Computed values

| Formula | Space group | Functional | Remark | Result | experiment |
|---|---|---|---|---|---|
| tetragonal pentamolybdenum trisilicide | I4/mcm, #140 | r2SCAN+rVV10//rev-vdW-DF2 | - | ΔEf -0.41 eV per atom | formation enthalpy = -309.8 kJ/mol, or -0.4014 eV/atom (tetragonal) |
| marcasite-type ruthenium diphosphide | Pnnm, #58 | rev-vdW-DF2 | not checked against measurements | ΔEf (from solid Ru and black phosphorus) -0.63 eV per atom | - |
| ZrC | Fm-3m | r2SCAN+rVV10 on rescaled r2SCAN geometries | - | ΔEf -1.07 eV per atom | formation enthalpy = -192 kJ/mol (face-centred cubic, 298 K) |
| tantalum monocarbide (TaC) | Fm-3m, #225 | optB86b-vdW on r2SCAN geometries | - | ΔEf (against diamond) -0.70 eV per atom | - |
| Ti6O | P-31c, #163 | optB88-vdW//rev-vdW-DF2 | not checked against measurements | ΔEf -0.89 eV per atom | - |
| Sc4C3 | I-43d, #220 | rev-vdW-DF2 | not checked against measurements | ΔEf -0.60 eV per atom | - |
| gamma-Co2Zn11 | - | optB88-vdW//rev-vdW-DF2 | not checked against measurements | ΔEf -0.08 eV per atom | - |
| Pt5P2 | C2/c, #15 | r2SCAN+rVV10//rev-vdW-DF2 | not checked against measurements | ΔEf (from solid Pt and black phosphorus) -0.43 eV per atom | - |
| pentaniobium trisilicide (Nb5Si3) | I4/mcm, #140 | r2SCAN+rVV10//rev-vdW-DF2 | - | ΔEf -0.75 eV per atom | formation enthalpy = -486 kJ/mol (298 K) |
| copper dialuminide (CuAl2) | I4/mcm, #140 | r²SCAN | - | ΔEf -0.16 eV per atom | formation enthalpy = -40.2 kJ/mol (θ) |
| cupric bromide (CuBr2) | C2/m, #12 | r2SCAN+rVV10//rev-vdW-DF2 | not checked against measurements; has imaginary modes; open d shells are described poorly without a U | ΔEf (from solid Cu and Br₂ gas) -0.62 eV per atom | - |
| ruthenium monosilicide (RuSi) | Pm-3m, #221 | RPBE on rescaled r2SCAN geometries | - | ΔEf -0.61 eV per atom | RuSi (phase not stated): formation enthalpy = -84.5 kJ/mol, or -0.438 eV/atom (298 K) |
| Nb5N6 | P63/mcm, #193 | optB88-vdW//rev-vdW-DF2 | not checked against measurements | ΔEf -1.28 eV per atom | - |
| WAl12 | Im-3, #204 | optB88-vdW//rev-vdW-DF2 | - | ΔEf -0.10 eV per atom | - |
| WOI3 | Pnnm, #58 | RPBE//rev-vdW-DF2 | not checked against measurements; open d shells are described poorly without a U | ΔEf (from solid W and O₂ gas and I₂ gas) -0.61 eV per atom | - |
| MnP-type nickel monosilicide | Pnma, #62 | r2SCAN+rVV10//rev-vdW-DF2 | - | ΔEf -0.48 eV per atom | formation enthalpy = -86.3 kJ/mol |
| ditantalum boride (Ta2B) | I4/mcm, #140 | RPBE//rev-vdW-DF2 | not checked against measurements; has imaginary modes | ΔEf -0.53 eV per atom | - |
| β1-divanadium hydride | - | optB88-vdW//rev-vdW-DF2 | not checked against measurements | ΔEf -0.14 eV per atom | - |
| pentatungsten trisilicide (W5Si3) | I4/mcm, #140 | r2SCAN+rVV10//rev-vdW-DF2 | - | ΔEf -0.17 eV per atom | formation enthalpy = -194.6 kJ/mol (298 K) |
| Hf2Al | I4/mcm | r2SCAN+rVV10//rev-vdW-DF2 | - | ΔEf -0.31 eV per atom | - |
| AlB2-type ScB2 | P6/mmm | optB88-vdW//rev-vdW-DF2 | not checked against measurements | ΔEf -0.89 eV per atom | formation enthalpy = -307 kJ/mol (AlB2 type, solution calorimetry) |
| cubic copper(I) nitride | - | r2SCAN+rVV10//rev-vdW-DF2 | not checked against measurements | ΔEf 0.24 eV per atom | formation enthalpy = 17.78 kcal/mol (298 K) |
| niobium mononitride (NbN) | P-6m2, #187 | r2SCAN+rVV10 on rescaled r2SCAN geometries | - | ΔEf -1.41 eV per atom | NbN (phase not stated): formation enthalpy = -235.9 kJ/mol (298 K) |
| niobium monocarbide (NbC) | Fm-3m, #225 | r²SCAN | - | ΔEf -0.69 eV per atom | formation enthalpy = -138.9 kJ/mol (298 K) |
| β-silicon carbide | - | rev-vdW-DF2 | not checked against measurements | ΔEf -0.26 eV per atom | formation enthalpy = -65.3 kJ/mol (β, cubic, 298 K) |
| NbP | I41md | optB88-vdW//rev-vdW-DF2 | not checked against measurements | ΔEf (from solid Nb and black phosphorus) -1.00 eV per atom | - |
| MoOCl4 | P-1 | RPBE//rev-vdW-DF2 | not checked against measurements; has imaginary modes | ΔEf (from solid Mo and O₂ gas and Cl₂ gas) -1.02 eV per atom | - |
| ditungsten boride (W2B) | I4/mcm, #140 | optB88-vdW//rev-vdW-DF2 | not checked against measurements | ΔEf -0.22 eV per atom | formation enthalpy = -66.9 kJ/mol (tetragonal, 298 K) |
| cubic Laves phase ZrZn2 | - | rev-vdW-DF2 | not checked against measurements | ΔEf -0.30 eV per atom | formation enthalpy = -148 kJ/mol (298 K) |
| orthorhombic SiP | Cmc21 | r2SCAN+rVV10//rev-vdW-DF2 | not checked against measurements | ΔEf (from solid Si and black phosphorus) -0.17 eV per atom | - |
| Ti5Si4 | P41212, #92 | optB88-vdW//rev-vdW-DF2 | - | ΔEf -0.73 eV per atom | formation enthalpy = -707 kJ/mol (direct reaction calorimetry) |
| Ti3P-type Ta3Si | - | optB88-vdW//rev-vdW-DF2 | - | ΔEf -0.37 eV per atom | formation enthalpy = -154 kJ/mol (298 K) |